| Formula | Space group | Case | measured | Method | Cell volume per atom [Å³ per atom] |
|---|---|---|---|---|---|
| zincblende CdSe | F$\bar{4}$3m | +1% uniaxial deformation along [110] | unstrained CdSe (P63mc): volume = 28.05 Å³/atom (diffraction) | mBEEF | 29.4 |
| monoclinic InGa$_5$Te$_3$Se$_3$ | Cm | -2% uniaxial deformation along [010] | - | r²SCAN+D3(BJ) | 28.3 |
| A15 Nb$_3$Ir | - | - | volume = 16.89 Å³/atom (diffraction) | GGA-PBEsol | 16.7 |
| tetragonal NiPdAu$_2$Sn$_8$ | I4/mmm | - | - | HSE06 | 23.3 |
| tetragonal AlB$_4$N$_5$ | I$\bar{4}$m2 | at a pressure of 7.5 GPa | - | PET-MAD-S 1.6 (machine-learned potential) | 6.5 |
| tetragonal Pb$_2$LaNbO$_6$ | I4/m | - | - | GGA-PBEsol | 15.1 |
| MgPt2Si2 | C2/m | - | - | HSE06 | 16.4 |
| orthorhombic Mn$_2$RhB$_2$ | Cmmm | - | - | GGA-PBEsol | 9.3 |
| Mo5RhAl2 | P-4m2 | - | - | r²SCAN | 15.0 |
| Sc6TeO12 | R-3 | - | - | r²SCAN | 11.4 |
| zinc-blende GaN | F-43m | +1.2% biaxial strain in the (110) plane | unstrained GaN (P63mc): volume = 11.52 Å³/atom (diffraction) | PBEsol+D3(BJ) | 11.4 |
| Pb2SnSe2Te | P3m1 | - | - | LDA | 28.3 |
| rhombohedral Nb$_2$GaP | R$\bar{3}$m | - | - | HSE12 | 16.8 |
| cubic Y$_3$GaC | Pm$\bar{3}$m | - | - | r²SCAN | 22.9 |
| monoclinic Y$_5$B | C2/m | - | - | GGA-PBEsol | 27.3 |
| V3In | P4/mmm | - | - | LDA | 14.4 |